MoTeS in R3m, no. 160 by r²SCAN+rVV10 -> magnetic moment 0.00 μB/atom
Ba2BiFeS5 in Pnma, no. 62 by r²SCAN+rVV10 -> bulk elastic modulus 36 GPa
CuNi3O6 in R3 by r2SCAN -> G 82 GPa, E 220 GPa
ZrGa2 in Cmmm, (100) surface by r2SCAN -> E_surf 1.25 J/m2
TiNbIr2 in P4/mmm, (103) surface by r2SCAN -> work function φ 4.05 eV
ferroelectric perovskite cadmium metatitanate in Pna21, no. 33 by HSE06 -> theoretical Eg^dir 3.98 eV [observed: CdTiO3 (Pnma): band gap 2.8 eV (powder, diffuse reflectance)]
LuY35Mo6O72 in P1, no. 1 by r2SCAN -> magnetic moment 0.00 μB/atom
Sr4Cu2O7 in C2/m by r²SCAN+U -> volumetric mass density 5.41 g/cm3, signed distance to the hull of all other phases (positive above) 6 meV atom⁻¹, density of states at the Fermi level 0.09 per eV per atom
magnesium metastannate (MgSnO3) in Cmcm, no. 63, (001) surface plane by r²SCAN+rVV10 (remark: from the mean of two faces 1.0 eV apart; about 0.5 eV more on a face of like energy; the crystal distorts in a learned potential) -> semilocal EA 5.06 eV, ionization potential (semilocal DFT) 7.90 eV
ScMo2O6 in P21/c, no. 14 by r²SCAN+rVV10 -> signed distance to the hull of all other phases (positive above) 21 meV atom⁻¹, density of states at the Fermi level 0.32 per eV per atom
MgSn(AsO4)2 in C2/m by r2SCAN -> E_form -1.76 eV per atom
Rb2ZrTe3O12 in R-3m, no. 166 by r2SCAN -> bulk elastic modulus 117 GPa
HfZr3N2 in R-3m by r²SCAN+rVV10 -> volumetric mass density 8.35 g/cm3, signed distance to the hull of all other phases (positive above) 95 meV atom⁻¹, energy of cohesion 7.04 eV per atom, density of states at the Fermi level 0.73 per eV per atom
Hf2Ti3Ga4 in P21/c, no. 14, (010) surface plane by r2SCAN -> work function φ 3.94 eV
CaLaGe2 in Amm2, no. 38 by r2SCAN -> magnetic moment 0.00 μB/atom
CsTaWO6 in Ima2, no. 46 by DD-r²SCANH with spin-orbit coupling -> minimum direct energy gap less the fundamental gap with the dielectric-dependent hybrid DD-r²SCANH 0.17 eV